Computed values

* In4Bi3Sb (space group P-43m, #215): LDA longitudinal acoustic velocity (polycrystalline average) 2.970 km/s, isotropic aggregate VS 1.493 km/s, Debye temperature (elastic) 151.2 K
* CuPt-type Ga2AsSb, -3% uniaxial strain along [0001]: r2SCAN (remark: doubtful: the gap is so narrow that the bands may be crossed or inverted) computed minimum direct band gap 0.076 eV; vs measured: unstrained GaAs0.5Sb0.5 (alloy, F-43m): band gap = 0.81 eV
* Si2N2O (space group Cmc21), +1% biaxial strain in the (001) plane: PBEsol distance from Si to its farthest first-shell neighbor 1.742 angstrom, perpendicular strain ε⊥ along the (001) normal -0.308 %
* Na2SiO3 (space group Cmc21, #36), -1.2% biaxial strain in the (010) plane: PET-MAD-S 1.6 (machine-learned potential) E_strained − E_unstrained 1.392 meV per atom, average in-plane stress (tensile positive) -1.486 GPa
* NiV2 (space group Fm-3m, #225): MACE-MPA-0 (machine-learned potential) C11 125.9 GPa, C12 126.3 GPa, C44 -0.05 GPa
* BaSrHf2O6 (space group P4/mmm): PBE lattice parameter a 4.166 angstrom, lattice parameter c 8.331 angstrom, D_calc 7.787 g/cc, avg. NN distance rNN 2.247 angstrom, shortest bond length from Ba to its first coordination sphere 2.946 angstrom, distance from Ba to its farthest first-shell neighbor 2.981 angstrom
* Zn2CuGeO4 (space group R3m, #160): SevenNet-0 (machine-learned potential) (remark: without LO-TO splitting) highest-frequency Γ mode without LO–TO splitting 526 cm-1
* HfZr3O8 (space group P-4m2): PBEsol V/N 11.0 Å³ per atom
* Hg2PI (space group R3m, #160): r2SCAN (remark: doubtful: it includes the strain energy of another functional's geometry) formation energy per atom -0.11 eV per atom
* CdZnTe2 (space group R3m), -2.25% biaxial strain in the (0001) plane: LDA computed band-gap energy 0.68 eV
* NbV2MoS6 (space group R3, #146), +0.5% biaxial strain in the (0001) plane: MACE-MPA-0 (machine-learned potential) E_strained − E_unstrained 0.230 meV per atom, average in-plane stress (tensile positive) 0.406 GPa
* Cd2AsCl (space group P-6m2, #187): r2SCAN DOS within ~0.2 eV of EF 0.215 states/eV per atom, average vF 3.512 10⁵ m/s
* VMn5As4 (space group Cmc21, #36): PBE net spin moment 1.28 μB/atom
* SnWO5 (space group Amm2, #38): r2SCAN (remark: doubtful: it includes the strain energy of another functional's geometry) formation energy per atom -1.93 eV per atom
* MoSeO6 (space group Pmn21, #31): LDA (remark: doubtful) DOS within ~0.4 eV of EF 0.182 states/eV per atom
* CsCl-type CsI (space group Pm-3m): r²SCAN+D3(BJ) G_VRH 8.42 GPa, VRH Young's modulus 20.87 GPa, C11 25.61 GPa, C12 7.22 GPa, C44 7.94 GPa; vs measured: shear modulus = 7.37 GPa (CsCl type, 286 K, Hill average of single-crystal elastic constants, ultrasonic pulse), Young's modulus = 18 GPa (cubic, polycrystal, 293 K), C11 = 24.5 GPa (CsCl type, single crystal, 298 K), C12 = 6.7 GPa (single crystal, 298 K, adiabatic), C44 = 6.29 GPa (CsCl type, single crystal, 298 K)
* CsBaI3 (space group Pm-3m, #221): PBE conduction-band effective mass 0.39 m0
* alpha-SnO (space group P4/nmm), -3.6% biaxial strain in the (001) plane: LAK DOS within ~0.2 eV of EF 0.062 states/eV per atom
* KMnSi2O6 (space group C2/c, #15): PBE+U maximum site-projected spin moment 3.920 μB
* K2TaNbO6 (space group P4/mmm, #123): PBE D_calc 5.696 g/cc, avg. NN distance rNN 2.180 angstrom, lattice parameter a 5.695 angstrom, lattice parameter c 4.027 angstrom, average distance from the K site to its 4 nearest neighbors 2.848 angstrom
* InN: WC V/N 15.6 Å³ per atom; vs measured: volume = 15.39 Å³/atom (diffraction)
* WMo3 (space group P2/m, #10), +3% uniaxial strain along [100]: PET-OMat-S (machine-learned potential) V/N 16.1 Å³ per atom
* Mg2ZnO3 (space group P-3m1, #164), +1% biaxial strain in the (11-20) plane, other dimensions held: PBEsol+D3 hole effective mass (harmonic mean over directions) 1.067 m0
* KScHf2O6 (space group Amm2, #38): PBE (remark: doubtful) conduction-band effective mass 2.12 m0